crystal, symmetry, system, experiment, theory, remark, result
SrC2N2Se2, #15, -, -, SevenNet-l3i5 (machine-learned potential), -, mean atomic volume 22.5 Å³ per atom
PtHf3Si4, #6, -, -, r2SCAN, -, "near-Fermi-level density of states (DOS, window half-width ≈ 0.2 eV) 0.312 states/eV per atom"
disilicon dinitride oxide (Si2N2O), #36, -, -, HSE06@PBE, -, calculated band-gap energy 6.50 eV
Sn2Si5, #160, -, -, PET-OMAD-S (machine-learned potential), -, bulk elastic modulus 68 GPa
IrCdSr3O6, #167, under biaxial strain of -0.8% in the (0001) plane, -, MACE-MPA-0 (machine-learned potential), -, mean atomic volume 14.7 Å³ per atom
Na2Zn2O3, P21/c, "-3.6% biaxial strain in the (100) plane, other dimensions held", -, CHGNet 0.3.0 (machine-learned potential), -, strain-induced change in total energy 16.42 meV/atom; average in-plane stress (tensile positive) -5.984 GPa
Mn4Fe4CO, Pmmm, -, -, PBEsol, -, mean atomic volume 10.8 Å³ per atom
Gd4CdCoS8, F-43m, -, -, PBE+U, -, formation energy per atom -1.78 eV per atom
Ag3AuV2O6, Pc, -, -, PBE+U, -, mean atomic volume 13.8 Å³ per atom
Ni3CoLa8O17, #5, -, -, PBE+U, -, "cell length a 11.18 Å; cell length b 11.01 Å; c-axis length 6.849 Å; ∠(a, c) of the conventional cell 113.8 degrees"
3C-SiC, F-43m, +3% biaxial strain in the (111) plane, -, rSCAN, -, strain-induced change in total energy 33.36 meV/atom; average in-plane stress (tensile positive) 16.36 GPa
PbZnSSe, R3m, on the lattice of PbCdSSe, -, PET-OMat-S (machine-learned potential), -, wavenumber of the lowest-lying optical phonon at the Brillouin zone centre (negative if imaginary) 31.91 cm-1
CsCl-type ruthenium monosilicide, -, -, -, revPBE, -, mean atomic volume 12.8 Å³ per atom
CaPbTi2O6, I-42m, -, -, PBE, doubtful, electron effective mass 0.83 mₑ
LiBa2SbO4, #123, -, -, SevenNet-0 (machine-learned potential), without LO-TO splitting, highest-frequency Γ mode without LO–TO splitting 569 cm-1
VTi4CN4, #71, under biaxial strain of +1.6% in the (001) plane, -, MACE-MPA-0 (machine-learned potential), -, strain-induced change in total energy 8.427 meV/atom; average in-plane stress (tensile positive) 8.729 GPa
MnScO3, #194, -, -, PBE, -, magnetization M 0.77 μB per atom
L12 Pt3Mn, #221, treated as non-magnetic, "Pt3Mn (Cu3Au type, Pm-3m): a = 3.89 Å (X-ray diffraction)", PBEsol, -, cell length a 3.823 Å; volumetric mass density 19.02 g/cc; mean NN distance 2.703 Å
Mg4CdS5, #160, -, -, revPBE, -, calculated minimum vertical band gap 2.647 eV
Cu2OSe, #115, under +6.75% shear between [100] and [001], -, PBEsol, -, "near-Fermi-level density of states (DOS, window half-width ≈ 0.2 eV) 0.439 states/eV per atom; ⟨vF⟩ 4.668 10⁵ m/s"
hexagonal GST, #164, under uniaxial strain of +1% in the [11-20] direction, -, rev-vdW-DF2, doubtful: the gap is so narrow that the bands may be inverted, harmonic average of the effective mass of holes over crystal directions 0.040 mₑ
GaIn5P3As3, #8, -, -, PBE, doubtful: the gap is so narrow that the bands may be inverted, harmonic average of the effective mass of holes over crystal directions 0.052 mₑ
Mg2CdZn3O6, R3, "+2.4% uniaxial strain along [0001], other dimensions held", -, PBEsol, without LO-TO splitting, highest-frequency Γ mode without LO–TO splitting 553 cm-1
GaFe3Ti2, #194, -, -, PBE, doubtful, "near-Fermi-level density of states (DOS, window half-width ≈ 0.4 eV) 0.749 states/eV per atom; degree of spin polarisation around EF 6.83 %; maximum local spin moment 1.609 Bohr magnetons"
SnCsI2Br perovskite, #123, under uniaxial strain of +2% in the [100] direction, "SnCsI2Br (alloy, Pm-3m): band gap 1.37 eV (film, optical absorption onset)", MS2, doubtful: the gap is so narrow that the bands may be crossed or inverted, calculated minimum vertical band gap 0.119 eV
ScGe2SbS5, #156, -, -, r²SCAN0, -, calculated minimum vertical band gap 1.830 eV
alpha-germanium selenide, #62, -, "smallest direct gap 1.15 eV (single crystal, room-temperature absorption)", LDA, -, calculated minimum vertical band gap 0.569 eV
LaOBiS2, -, "ultrathin sheet, in-plane εxx = εyy = +2%", -, HSE06@PBE, -, calculated minimum vertical band gap 1.370 eV
Ga3PAs2, Cmc21, -, -, PBEsol, -, formation energy per atom -0.34 eV per atom
Li5Ni3As4O16, Pm, -, -, r2SCAN, -, maximum local spin moment 1.650 Bohr magnetons
TlCsF3, #225, under biaxial strain of -2% in the (001) plane, -, PBE, -, calculated band-gap energy 1.50 eV
zinc blende indium nitride, -, -, InN (P63mc): volume 15.39 Å³/atom (diffraction), r2SCAN, -, mean atomic volume 15.7 Å³ per atom